According to LDA, AgSn (I41/amd) has a lowest zone-centre optic mode frequency (negative when imaginary) of 59.76 cm^-1.
As measured, unstrained ZnO (P63mc) has a volume of 11.90 Å³/atom (293 K, diffraction). At the PET-MAD-S 1.6 (machine-learned potential) level, B3 zinc oxide (-1.2% uniaxial strain along [110]) shows a cell volume per atom of 11.7 Å³/atom.
At the LDA level, Hf2Cd (I4/mmm) shows an electronic DOS in a window of about ±0.2 eV centered on the Fermi energy of 0.686 states/eV per atom and a mean Fermi speed of 3.716 10⁵ m/s.
When unstrained BN (F-43m) is measured, the volume is 5.91 Å³/atom (diffraction). At the rev-vdW-DF2 level, orthorhombic boron nitride (Fmm2) (+0.5% biaxial strain in the (010) plane) shows a cell volume per atom of 9.1 Å³/atom.